4Hc-TaSe2 (P63mc)
functional: PBE+D3(BJ)
a-axis length: 3.428 Å
c lattice constant: 24.82 Å
calculated density: 8.910 g/cm^3
average nearest-neighbor distance ⟨d<sub>NN</sub>⟩: 2.594 Å
measured: a = 3.434 Å (4Hc); TaSe2 (α): density 8.6 g/cm³

F1 La1 Mg2 Te3 (P-6m2)
functional: DFT-PBEsol
a-axis length: 4.222 Å
c lattice constant: 11.22 Å
calculated density: 5.647 g/cm^3
average nearest-neighbor distance ⟨d<sub>NN</sub>⟩: 2.797 Å
shortest Mg–neighbor distance in the first coordination shell: 2.932 Å
d<sub>max</sub> from Mg to its first coordination shell: 2.972 Å

Mg2ScTa (Pmm2), +1% biaxial strain in the (001) plane
functional: DFT-PBEsol
a-axis length: 2.930 Å
lattice constant b: 5.328 Å
c lattice constant: 5.205 Å
calculated density: 5.610 g/cm^3
average nearest-neighbor distance ⟨d<sub>NN</sub>⟩: 2.920 Å
shortest Ta–neighbor distance in the first coordination shell: 2.930 Å

N3 Nb1 Ti1 Zr1 (Imm2)
functional: DFT-PBEsol
a-axis length: 3.095 Å
lattice constant b: 4.391 Å
c lattice constant: 9.329 Å
calculated density: 7.178 g/cm^3
average nearest-neighbor distance ⟨d<sub>NN</sub>⟩: 2.157 Å

cubic ZrO2 (Fm-3m), at 12 GPa
functional: DFT-PBEsol
a-axis length: 4.995 Å
calculated density: 6.567 g/cm^3
average nearest-neighbor distance ⟨d<sub>NN</sub>⟩: 2.163 Å
shortest Zr–neighbor distance in the first coordination shell: 2.163 Å
d<sub>max</sub> from Zr to its first coordination shell: 2.163 Å
volumetric change: -4.215 %
measured: ZrO2 (cubic, Fm-3m) at ambient pressure: a = 5.1 Å (CaO-stabilized, rounded value), density 5.89 g/cm³ (single crystal, synthetic gem cubic zirconia)

O4 Sc1 Ta1 (P-4m2), at 6 GPa
functional: DFT-PBEsol
a-axis length: 3.457 Å
c lattice constant: 5.063 Å
calculated density: 7.956 g/cm^3
average nearest-neighbor distance ⟨d<sub>NN</sub>⟩: 2.007 Å
shortest O–neighbor distance in the first coordination shell: 1.975 Å
d<sub>max</sub> from O to its first coordination shell: 2.040 Å

Au1 Pd1 Sn8 (C222)
functional: DFT-PBEsol
a-axis length: 6.463 Å
lattice constant b: 11.51 Å
c lattice constant: 6.499 Å
calculated density: 8.608 g/cm^3
average nearest-neighbor distance ⟨d<sub>NN</sub>⟩: 2.794 Å
shortest Pd–neighbor distance in the first coordination shell: 2.782 Å

N2 Ti1 V1 W2 (C222<sub>1</sub>), -1% biaxial strain in the (001) plane
functional: DFT-r2SCAN
a-axis length: 5.905 Å
lattice constant b: 7.695 Å
c lattice constant: 6.006 Å
calculated density: 12.04 g/cm^3
average nearest-neighbor distance ⟨d<sub>NN</sub>⟩: 2.063 Å
shortest W–neighbor distance in the first coordination shell: 2.077 Å

N5 Nb2 Ti3 (R-3m), -0.8% biaxial strain in the (10-10) plane
functional: DFT-PBEsol
a-axis length: 3.015 Å
c lattice constant: 37.22 Å
calculated density: 6.845 g/cm^3
average nearest-neighbor distance ⟨d<sub>NN</sub>⟩: 2.118 Å
shortest N–neighbor distance in the first coordination shell: 2.085 Å
d<sub>max</sub> from N to its first coordination shell: 2.188 Å

Al1 Se4 Ta1 (P-6m2), at 0.5 GPa
functional: PBE+D3(BJ)
a-axis length: 3.460 Å
c lattice constant: 23.81 Å
calculated density: 7.046 g/cm^3
average nearest-neighbor distance ⟨d<sub>NN</sub>⟩: 2.570 Å
shortest Ta–neighbor distance in the first coordination shell: 2.599 Å
d<sub>max</sub> from Ta to its first coordination shell: 2.606 Å

Cd1 Hg1 Se1 Te1 (R3m), +3% biaxial strain in the (0001) plane
functional: DFT-PBE
a-axis length: 4.690 Å
c lattice constant: 21.78 Å
calculated density: 6.239 g/cm^3
average nearest-neighbor distance ⟨d<sub>NN</sub>⟩: 2.781 Å
shortest Se–neighbor distance in the first coordination shell: 2.728 Å
d<sub>max</sub> from Se to its first coordination shell: 2.797 Å

Cr1 Fe1 Ni2 P2 (P-62m), -3% biaxial strain in the (0001) plane
functional: DFT-PBE
a-axis length: 5.642 Å
c lattice constant: 7.127 Å
calculated density: 7.280 g/cm^3
average nearest-neighbor distance ⟨d<sub>NN</sub>⟩: 2.215 Å
shortest Cr–neighbor distance in the first coordination shell: 2.337 Å
d<sub>max</sub> from Cr to its first coordination shell: 2.726 Å

NiFe (C2/m), +1.5% uniaxial strain along [010]
functional: DFT-PBE
a-axis length: 9.330 Å
lattice constant b: 2.546 Å
c lattice constant: 4.349 Å
calculated density: 8.320 g/cm^3
average nearest-neighbor distance ⟨d<sub>NN</sub>⟩: 2.505 Å
shortest Fe–neighbor distance in the first coordination shell: 2.498 Å
measured: unstrained NiFe (tetrataenite, P4/mmm): density 8.275 g/cm³ (calculated from cell)

Pt1 Se4 Sn1 (P-3m1), +0.5% uniaxial strain along [11-20]
functional: PBE+D3(BJ)
a-axis length: 3.813 Å
c lattice constant: 10.71 Å
calculated density: 7.731 g/cm^3
average nearest-neighbor distance ⟨d<sub>NN</sub>⟩: 2.630 Å
shortest Se–neighbor distance in the first coordination shell: 2.534 Å
d<sub>max</sub> from Se to its first coordination shell: 2.729 Å

IrGe (Pnma), -1% biaxial strain in the (001) plane
functional: DFT-r2SCAN
a-axis length: 5.514 Å
lattice constant b: 3.559 Å
c lattice constant: 6.340 Å
calculated density: 14.14 g/cm^3
average nearest-neighbor distance ⟨d<sub>NN</sub>⟩: 2.482 Å
shortest Ir–neighbor distance in the first coordination shell: 2.482 Å
measured: IrGe (orthorhombic MnP-type, Pnma): a = 5.605, b = 3.484, c = 6.296 Å (Pnma setting, single crystal X-ray diffraction, on the paper's own axes)

As4 Ba3 Cd2 (C2/m), -0.5% biaxial strain in the (100) plane
functional: DFT-PBE
a-axis length: 17.28 Å
lattice constant b: 4.622 Å
c lattice constant: 7.366 Å
calculated density: 5.696 g/cm^3
average nearest-neighbor distance ⟨d<sub>NN</sub>⟩: 2.915 Å
shortest Ba–neighbor distance in the first coordination shell: 3.317 Å
measured: As4 Ba3 Cd2 (C2/m): a = 17.089, b = 4.608, c = 7.304 Å (single crystal, 296 K, single-crystal X-ray diffraction, on the paper's own axes)

Mg1 O3 Zn2 (C2/m), -0.75% biaxial strain in the (001) plane
functional: DFT-PBEsol
a-axis length: 15.50 Å
lattice constant b: 2.988 Å
c lattice constant: 5.228 Å
calculated density: 5.897 g/cm^3
average nearest-neighbor distance ⟨d<sub>NN</sub>⟩: 2.110 Å
shortest O–neighbor distance in the first coordination shell: 2.099 Å

ordered Cd<sub>0.5</sub>Hg<sub>0.5</sub>Br<sub>2</sub> (P-4m2), +1.5% biaxial strain in the (001) plane
functional: PBE+D3(BJ)
a-axis length: 4.237 Å
c lattice constant: 11.12 Å
calculated density: 5.266 g/cm^3
average nearest-neighbor distance ⟨d<sub>NN</sub>⟩: 2.653 Å
shortest Cd–neighbor distance in the first coordination shell: 2.637 Å
d<sub>max</sub> from Cd to its first coordination shell: 2.637 Å

N8 Si3 Zr3 (R3), -1.5% biaxial strain in the (0001) plane
functional: DFT-PBEsol
a-axis length: 9.048 Å
c lattice constant: 6.755 Å
calculated density: 4.888 g/cm^3
average nearest-neighbor distance ⟨d<sub>NN</sub>⟩: 1.806 Å
shortest Zr–neighbor distance in the first coordination shell: 1.980 Å
d<sub>max</sub> from Zr to its first coordination shell: 2.238 Å

Ba2 O8 Si2 Zr1 (P4bm), +1.5% biaxial strain in the (001) plane
functional: DFT-PBE
a-axis length: 8.974 Å
c lattice constant: 5.180 Å
calculated density: 4.378 g/cm^3
average nearest-neighbor distance ⟨d<sub>NN</sub>⟩: 1.843 Å
shortest Si–neighbor distance in the first coordination shell: 1.606 Å
d<sub>max</sub> from Si to its first coordination shell: 1.690 Å

GeSc2Se2Te2 (Imm2), -1% uniaxial strain along [010]
functional: DFT-PBEsol
a-axis length: 5.601 Å
lattice constant b: 5.633 Å
c lattice constant: 11.14 Å
calculated density: 5.442 g/cm^3
average nearest-neighbor distance ⟨d<sub>NN</sub>⟩: 2.690 Å
shortest Sc–neighbor distance in the first coordination shell: 2.609 Å

Al1 Fe2 Gd3 Ge2 (Cmcm)
functional: PBE+U
a-axis length: 4.256 Å
lattice constant b: 10.79 Å
c lattice constant: 14.37 Å

Ga2 Ni1 Ta1 (I4/mmm)
functional: DFT-PBEsol
a-axis length: 3.808 Å
c lattice constant: 7.999 Å
calculated density: 10.86 g/cm^3
average nearest-neighbor distance ⟨d<sub>NN</sub>⟩: 2.692 Å

YTaFe4 (P-6m2), no spin
functional: DFT-PBE
a-axis length: 4.867 Å
c lattice constant: 8.066 Å
calculated density: 9.901 g/cm^3
average nearest-neighbor distance ⟨d<sub>NN</sub>⟩: 2.543 Å